{"formula": "ZrPtS4 (zirconium platinum sulfide)", "sg": "P2/m", "case": "(100) biaxial strain, ε = +0.75%", "xc": "r2SCAN+D3(BJ)", "cell parameter a [Å]": 5.737, "length of lattice vector b [Å]": 3.642, "c [Å]": 5.963, "crystallographic density Dx [g/cm³]": 5.529, "mean distance to the closest neighbouring atom [Å]": 2.449, "distance from sulfur to the closest atom in its first coordination shell [Å]": 2.421}
{"formula": "ordered Ge0.5Si2.5N4", "sg": "I-4", "xc": "GFN1-xTB (tight binding)", "electron effective mass m* [m0]": 0.93}
{"formula": "Hf2ZrNbO8 (hafnium zirconium niobium oxide)", "sg": "Pmm2", "case": "+2% biaxial strain in (001), no Poisson relaxation", "xc": "PBEsol", "remark": "doubtful", "E_strained − E_unstrained [meV atom⁻¹]": 15.86}
{"formula": "hcp elemental ruthenium", "sg": "P63/mmc", "case": "under 8 GPa pressure", "xc": "PBE", "density of electronic states g(E) within roughly 0.2 eV on either side of the Fermi level [states/eV per atom]": 0.780, "⟨vF⟩ [10⁵ m/s]": 6.921}
{"formula": "ordered InSb0.25As0.75", "sg": "P-43m", "xc": "GFN1-xTB (tight binding)", "remark": "without LO-TO splitting", "maximum zone-center phonon frequency (no LO-TO splitting) [cm^-1]": 219}
{"formula": "ordered Sn0.25Ge0.75Te", "sg": "Pm", "case": "(001) biaxial strain, ε = +2%", "xc": "rev-vdW-DF2", "E_strained − E_unstrained [meV atom⁻¹]": 5.047, "average in-plane normal stress (+ tensile, − compressive) [GPa]": 1.416}
{"formula": "Ga7P2As5", "sg": "R3m", "xc": "PET-OMat-S (machine-learned potential)", "polycrystalline shear modulus in the Voigt-Reuss-Hill approximation [GPa]": 40.44, "VRH Young's modulus [GPa]": 100.1, "c11 [GPa]": 124.3, "c12 [GPa]": 36.56, "c13 [GPa]": 29.03, "c33 [GPa]": 133.6}
{"formula": "InBNP", "sg": "P3m1", "xc": "HSEsol", "theoretical minimum direct band gap [eV]": 0.652}
{"formula": "ScGe2InTe5", "sg": "P3m1", "xc": "rev-vdW-DF2", "remark": "doubtful", "density of electronic states g(E) within roughly 0.2 eV on either side of the Fermi level [states/eV per atom]": 0.152}
{"formula": "zinc metasilicate", "sg": "R32", "case": "under uniaxial strain of +2.4% in the [0001] direction", "xc": "HSE06@PBE", "theoretical minimum direct band gap [eV]": 5.152}
{"formula": "BiSbO4", "sg": "Cmmm", "case": "+1.6% uniaxial strain along [001]", "xc": "GW (G0W0 from PBE)", "theoretical minimum direct band gap [eV]": 2.597}
{"formula": "SrZrO3", "sg": "Cm", "xc": "SevenNet-0 (machine-learned potential)", "average volume per atom [Å^3/atom]": 15.5, "observed": "SrZrO3 (Pnma): volume 13.79 Å³/atom (diffraction)"}
{"formula": "ordered YIn0.5Ga0.5O3", "sg": "P-6m2", "case": "(10-10) biaxial strain, ε = +1%", "xc": "PBEsol", "orientationally averaged effective hole mass (harmonic average) [m0]": 1.193, "E_strained − E_unstrained [meV atom⁻¹]": 1.696, "average in-plane normal stress (+ tensile, − compressive) [GPa]": 2.225}
{"formula": "ErHF", "sg": "F-43m", "case": "at 12 GPa", "xc": "PW91+U", "total magnetic moment per atom [μB/atom]": 0.67}
{"formula": "alpha-Ga2O3", "sg": "R-3c", "xc": "LDA", "remark": "doubtful: it includes the strain energy of another functional's geometry", "formation energy [eV per atom]": -2.20, "observed": "Ga2O3 (C2/m): formation enthalpy -1080 kJ/mol (298 K)"}
{"formula": "cubic BaZrO3", "sg": "Pm-3m", "case": "+2.4% biaxial strain in the (110) plane", "xc": "PBE", "average volume per atom [Å^3/atom]": 15.6, "observed": "unstrained BaZrO3 (Pm-3m): volume 14.73 Å³/atom (diffraction)"}
{"formula": "intermetallic NdNiAl3", "sg": "Pm-3m", "xc": "PBE", "formation energy [eV per atom]": -0.44}
{"formula": "ordered CdSe0.75S0.25", "sg": "Pm-3m", "case": "+2% biaxial strain in (001), no Poisson relaxation", "xc": "PET-OMAD-S (machine-learned potential)", "E_strained − E_unstrained [meV atom⁻¹]": 8.685, "average in-plane normal stress (+ tensile, − compressive) [GPa]": 2.943}
{"formula": "ordered Hf1.5Zr1.5Al3C5", "sg": "P-3m1", "xc": "SevenNet-l3i5 (machine-learned potential)", "formation energy [eV per atom]": -0.62}
{"formula": "ordered Ta0.5Nb0.5Si", "sg": "R-3m", "xc": "PET-MAD-S 1.6 (machine-learned potential)", "c44 [GPa]": 122.9}
{"formula": "CrTiHfN3 (chromium titanium hafnium nitride)", "sg": "P3m1", "case": "(0001) biaxial strain, ε = -2%", "xc": "SevenNet-0 (machine-learned potential)", "average volume per atom [Å^3/atom]": 10.2}
{"formula": "2H-copper indium oxide", "case": "(11-20) biaxial strain, ε = -1.6%", "xc": "PET-MAD-S 1.6+D3(BJ) (machine-learned potential)", "remark": "without LO-TO splitting", "maximum zone-center phonon frequency (no LO-TO splitting) [cm^-1]": 754, "observed": "unstrained CuInO2 (3-layer polytype, R-3m): highest zone-centre phonon 678 cm⁻¹ (powder, Raman)"}
{"formula": "hcp elemental cadmium", "case": "under 4.5 GPa pressure", "xc": "PBEsol", "remark": "doubtful: the cell may not be fully relaxed", "density of electronic states g(E) within roughly 0.2 eV on either side of the Fermi level [states/eV per atom]": 0.289, "⟨vF⟩ [10⁵ m/s]": 11.45}
{"formula": "VIrSi2", "sg": "Pmc21", "case": "-1% biaxial strain in the (001) plane", "xc": "PBEsol", "density of electronic states g(E) within roughly 0.2 eV on either side of the Fermi level [states/eV per atom]": 0.517, "E_strained − E_unstrained [meV atom⁻¹]": 2.370, "average in-plane normal stress (+ tensile, − compressive) [GPa]": -2.666}
{"formula": "Sn2CSiO8", "sg": "Cmmm", "xc": "SevenNet-0 (machine-learned potential)", "lowest zone-centre optic mode frequency (negative when imaginary) [cm^-1]": -96.52}
{"formula": "fcc metallic silver", "xc": "PBE", "c44 [GPa]": 41.55, "observed": "C44 46 GPa (fcc, single crystal)"}
{"formula": "ordered In0.75Al0.25Sb0.5As0.5", "sg": "C2", "xc": "PET-OMAD-S (machine-learned potential)", "polycrystalline shear modulus in the Voigt-Reuss-Hill approximation [GPa]": 23.51, "VRH Young's modulus [GPa]": 60.92, "Poisson's ratio (Voigt–Reuss–Hill average)": 0.296, "calculated Vickers hardness (empirical relation) [GPa]": 3.549, "longitudinal sound velocity vl (polycrystalline) [km s⁻¹]": 3.897, "polycrystalline shear wave velocity [km s⁻¹]": 2.099}
{"formula": "molybdenum(III) sulfide", "sg": "P21/m", "case": "(100) biaxial strain, ε = -1.2%", "xc": "GFN1-xTB (tight binding)", "remark": "doubtful: it relaxed to a cell whose proportions differ from the given one's by over 8%", "average volume per atom [Å^3/atom]": 18.5, "observed": "unstrained Mo2S3 (P21/m): volume 16.48 Å³/atom (diffraction)"}
{"formula": "bcc columbium", "xc": "PBEsol", "K0 [GPa]": 184, "observed": "bulk modulus 170.2 GPa (300 K)"}
{"formula": "MgCdZn2O4", "sg": "P3m1", "case": "-2.25% biaxial strain in the (0001) plane", "xc": "MACE-MPA-0 (machine-learned potential)", "E_strained − E_unstrained [meV atom⁻¹]": 6.948, "average in-plane normal stress (+ tensile, − compressive) [GPa]": -3.828}
{"formula": "ordered Ga0.5Al0.5P", "sg": "P-4m2", "case": "(100) biaxial strain, ε = -0.8%", "xc": "GFN1-xTB (tight binding)", "E_strained − E_unstrained [meV atom⁻¹]": 1.214, "average in-plane normal stress (+ tensile, − compressive) [GPa]": -1.119}
{"formula": "PbFeO3 (lead iron oxide)", "sg": "Pm-3m", "xc": "PBEsol", "crystallographic density Dx [g/cm³]": 9.241, "mean distance to the closest neighbouring atom [Å]": 2.070, "cell parameter a [Å]": 3.823, "average of the 12 shortest interatomic distances from the Pb site [Å]": 2.704}